Simulation summary

Q: What does PET-OMAD-S (machine-learned potential) give for rhombohedral PtAu in #166 (under biaxial strain of +1.6% in the (0001) plane)?
A: The mean atomic volume is 16.1 Å³ per atom.

Q: What does rigid-ion Morse (force field) give for monoclinic MgSiO3 in #8 (under biaxial strain of -0.75% in the (100) plane)?
A: The mean atomic volume is 10.1 Å³ per atom.
Experiment gives unstrained MgSiO3 (Pbca) a volume of 10.40 Å³/atom (diffraction).

Task: estimate the rev-vdW-DF2 result for MoO3 in Cmcm (at 2 GPa).
Answer: mean atomic volume 12.1 Å³ per atom
In the lab, MoO3 (Pnma) at ambient pressure shows a volume of 12.69 Å³/atom (diffraction).

Q: What does DFT (PBE) give for rhombohedral Ga2CO in #160?
A: The mean atomic volume is 12.8 Å³ per atom.

Q: What does optB86b-vdW give for Li2RhScO4 in P-3m1?
A: The mean atomic volume is 12.2 Å³ per atom.

Task: estimate the DFT (PBE) result for trigonal InGa5P3As3 in #156 (external pressure of 3 GPa).
Answer: mean atomic volume 22.2 Å³ per atom

Task: estimate the DFT (r2SCAN) result for tetragonal Hf4ZrN5 in #87 (under biaxial strain of +1.6% in the (001) plane).
Answer: mean atomic volume 11.9 Å³ per atom

Task: estimate the PET-OMAD-S (machine-learned potential) result for rhombohedral Zr3Si3N8 in #146 (under biaxial strain of -1.2% in the (0001) plane).
Answer: mean atomic volume 11.4 Å³ per atom

Q: What does PET-OMat-S (machine-learned potential) give for tetragonal LiNiP in #129?
A: The mean atomic volume is 13.5 Å³ per atom.

Q: What does DFT (PBE) give for rhombohedral CdTiO3 in #155?
A: The mean atomic volume is 12.3 Å³ per atom.
Experiment gives CdTiO3 (Pna21) a volume of 11.03 Å³/atom (diffraction).

Q: What does DFT (LDA) give for monoclinic ScTaO4 in #4 (under biaxial strain of +4.5% in the (100) plane)?
A: The mean atomic volume is 11.1 Å³ per atom.

Task: estimate the rigid-ion Morse (force field) result for GeSi2O6 in C2.
Answer: mean atomic volume 13.7 Å³ per atom

Task: estimate the DFT (r2SCAN) result for Pd6GeSi2 in P-6 (+1% uniaxial strain along [0001]).
Answer: mean atomic volume 14.5 Å³ per atom

Task: estimate the MACE-MPA-0 (machine-learned potential) result for cubic Fe5Co3 in #229.
Answer: mean atomic volume 11.7 Å³ per atom

Task: estimate the PBE+D4 result for Al4P2AsSb in R3m.
Answer: mean atomic volume 22.9 Å³ per atom

Task: estimate the RPBE result for cubic Sn3SiC4 in #215 (under biaxial strain of +1% in the (001) plane).
Answer: mean atomic volume 15.4 Å³ per atom

Q: What does DFT (PBE) give for hexagonal ZrWN2 in #187?
A: The mean atomic volume is 11.2 Å³ per atom.

Q: What does DFT (PBEsol) give for trigonal Au4Ag5Sn3 in #156 (under biaxial strain of -1.2% in the (0001) plane)?
A: The mean atomic volume is 18.3 Å³ per atom.

Task: estimate the DFT (PBEsol) result for orthorhombic TiHfO4 in #65.
Answer: mean atomic volume 11.3 Å³ per atom

Task: estimate the DFT (PBE) result for monoclinic HfGeSi2O8 in #3.
Answer: mean atomic volume 10.6 Å³ per atom

Q: What does DFT (PBE) give for rock salt CdO (external pressure of 16 GPa)?
A: The mean atomic volume is 12.3 Å³ per atom.
Experimentally, CdO (Fm-3m) at ambient pressure has a volume of 12.94 Å³/atom (diffraction).

Task: estimate the DFT (PBEsol) result for tetragonal CoNi2Ge6 in #139 (under biaxial strain of -0.5% in the (001) plane).
Answer: mean atomic volume 15.4 Å³ per atom

Q: What does DFT (PBEsol) give for orthorhombic ZrW2N3 in #71?
A: The mean atomic volume is 10.6 Å³ per atom.

Task: estimate the LAK result for eta-Zr4Ru2N.
Answer: mean atomic volume 17.5 Å³ per atom

Q: What does AM05 give for cubic Ag2HgSn in #216?
A: The mean atomic volume is 20.0 Å³ per atom.

Q: What does optB88-vdW give for GeHfN2 in R-3m?
A: The mean atomic volume is 13.0 Å³ per atom.

Task: estimate the DFT (PBE) result for monoclinic VP2 in #12.
Answer: mean atomic volume 13.8 Å³ per atom

Q: What does EAM (force field) give for tetragonal CoCuAg2 in #123?
A: The mean atomic volume is 14.6 Å³ per atom.

Task: estimate the EAM (force field) result for β-NiAl (under biaxial strain of +1.5% in the (001) plane).
Answer: mean atomic volume 11.5 Å³ per atom
As measured, unstrained NiAl (Pm-3m) has a volume of 11.96 Å³/atom (diffraction).

Q: What does SevenNet-l3i5 (machine-learned potential) give for trigonal ScCuO2 in #156?
A: The mean atomic volume is 12.0 Å³ per atom.
Measurements on ScCuO2 (P63/mmc) find a volume of 12.77 Å³/atom (50 K, diffraction).

Task: estimate the PET-OMat-S (machine-learned potential) result for GeSc2Se2Te2 in I-4m2 (-0.8% biaxial strain in the (001) plane).
Answer: mean atomic volume 26.5 Å³ per atom

Q: What does MACE-MPA-0 (machine-learned potential) give for monoclinic SnSi4Ge11 in #6?
A: The mean atomic volume is 23.3 Å³ per atom.